Calculated properties

Calculations on B2 RhYb with r2SCAN+rVV10 yield a largest atomic moment of 0.56 μB, a magnetisation of 0.18 T, a size of the spin polarisation at Fermi level of 82 % and a lead of parallel spins over the best other order of 7 meV per magnetic atom.

Calculations on IrAcLu (I4/mmm, tetragonal) with r²SCAN yield a magnetic moment of 0.00 μB/atom.

Calculations on 3C-SiC (F-43m) with PBEsol yield a formation energy of -0.26 eV/atom. Experiment gives it a formation enthalpy of -62.7 kJ/mol (3C, 298 K).

With r²SCAN, we obtain for titanium aluminium carbide 312 MAX phase a density of 4.25 g/cm³, an energy above competing phases of -9 meV/atom, a cohesive energy of 6.36 eV/atom and a states at Fermi level of 0.28 per eV per atom. Measurements on Ti3AlC2 (P63/mmc) find a density of 4.21 g/cm³.

With r2SCAN+rVV10, we obtain for Pt4LaRb(100) surface (F-43m, cubic) a surface energy of 1.01 J/m2.

With VASP (PBEsol), we obtain for Ge grown at 500 °C and doped with Ga to 10^20.7 cm⁻³ a log10 of the holes per cm³ of 20.70.

Calculations on Zn4Cu5Ni2 (Immm, orthorhombic) with r²SCAN yield a density of 8.89 g/cm³, an energy above competing phases of 15 meV/atom, a cohesive energy of 3.28 eV/atom and a states at Fermi level of 0.30 per eV per atom.

Calculations on Pd4S (tetrapalladium sulfide) (Cmcm, orthorhombic) with r²SCAN yield a formation energy of -0.12 eV/atom. Experiment gives Pd4S (P-421c) a formation enthalpy of -67 kJ/mol, or -0.139 eV/atom (298 K).

Calculations on RbICl (I4/mmm, tetragonal) with r2SCAN+rVV10 yield a magnetic moment of 0.00 μB/atom.

With HSE06, we obtain for YLiK2F6 (Fm-3m, cubic) a theoretical least direct gap of 9.10 eV.

Calculations on NaAlO2 (sodium metaaluminate) (P4_12_12, tetragonal) (ion: Na, by: vacancy, directions: 3) with r2SCAN (on a learned potential's structures, which DFT didn't relax again where its forces were small, with any size correction from that potential's own relaxations) yield a migration barrier for Na by vacancies in all three directions of 0.34 eV.

Calculations on Hf4CS (P63/mmc) with r²SCAN yield a theoretical band gap of 0.00 eV.

Calculations on LuLaS3 (Pnma, orthorhombic) with HSE06 yield a theoretical band gap of 3.38 eV.

With r2SCAN+rVV10, we obtain for LaSbTe (I4/mmm, tetragonal) a density of 6.92 g/cm³, an energy above competing phases of 15 meV/atom, a cohesive energy of 4.66 eV/atom and a states at Fermi level of 0.20 per eV per atom.

Calculations on Hg2YLu (Fm-3m, cubic) with r²SCAN yield a volume of 24.6 Å³/atom.

With r2SCAN+D4, we obtain for NbO2Br (P21/m) a volume of 17.6 Å³/atom.

With PBE, we obtain for BeCr (P4/mmm, tetragonal) a volume of 9.9 Å³/atom.

Calculations on LiCs2SbCl6 (Fm-3m, cubic) with HSE06 yield a theoretical band gap of 3.74 eV.

With r²SCAN, we obtain for AuLa(110) surface (Cmcm, orthorhombic) a work function of 3.55 eV.

Calculations on Ag3SI (silver sulfoiodide) (R3, rhombohedral) with r2SCAN+rVV10 yield a formation energy of -0.15 eV/atom.

Calculations on Na2MoO4 (disodium molybdate) (Fddd, orthorhombic) with an optimally tuned hybrid with spin-orbit coupling yield a theoretical band gap of 7.21 eV. When Na2MoO4 (Fd-3m) is measured, the optical gap is 4.57 eV (absorption edge from [F(R)hv]^2 plot, UV-Vis diffuse reflectance).

With r²SCAN, we obtain for TiZr2HgS6 (P-3m1, trigonal) a formation energy of -1.50 eV/atom.

Calculations on Bi2Pd (P-3m1, trigonal) with r²SCAN yield a volume of 27.6 Å³/atom. When Bi2Pd (I4/mmm) is measured, the volume is 24.46 Å³/atom (diffraction).

With r2SCAN+rVV10, we obtain for TiLiNaF6 (P312, trigonal) (remark: or more) an electron mass in the heaviest direction of 50 mₑ.

With VASP (PBEsol with hybrid band edges), we obtain for SnS, doped with 10^19.72 cm⁻³ Na, grown at 700 °C with anion share 1 and 10^−2 bar of hydrogen, annealed at 250 °C (remark: hydrogen from H2 or its compound with the anion, whichever gives it the lower chemical potential) a log10 of the holes per cm³ of 19.97, a log10 of the compensating charge per cm³ of 15.05 and a supersaturation of -0.340 eV.

With PET-MAD corrected by r2SCAN, by classical dynamics, we obtain for PbBiO5P (P-1, triclinic) (remark: an upper limit) a log10 of O's tracer diffusion coefficient (or its upper limit) at 1200 K with 2% of its sites empty, in dynamics under a potential corrected by DFT of -8.41 cm²/s and a log ionic conductivity of O (or its upper limit) at 1200 K with 2% of its sites empty of -3.04 log₁₀ of S/cm.

With r2SCAN+rVV10, we obtain for Cd2IrReB2 (P-3m1, trigonal) a magnetic moment of 0.00 μB/atom.

With r²SCAN, we obtain for Zn2Pb5F14 (Cmce, orthorhombic) a volume of 14.2 Å³/atom.

With r²SCAN, we obtain for Ru3BaSi2 (P6/mmm, hexagonal) a density of 7.89 g/cm³, an energy above competing phases of 166 meV/atom, a cohesive energy of 5.47 eV/atom and a states at Fermi level of 0.53 per eV per atom.

With HSE06, we obtain for KVO3 (potassium vanadium trioxide) (Pbcm, orthorhombic) a theoretical band gap of 4.66 eV. As measured, it has a band gap of 3.1 eV (powder, 295 K, diffuse reflectance).

With Slack's formula on r2SCAN+rVV10's elastic constants, we obtain for delafossite CuLaO2 a lattice thermal conductivity at 300 K by Slack's formula of 1.8 W/(m K).

Calculations on Th3Yb2 (P-3m1, trigonal) with r2SCAN+rVV10 yield a magnetic moment of 0.00 μB/atom.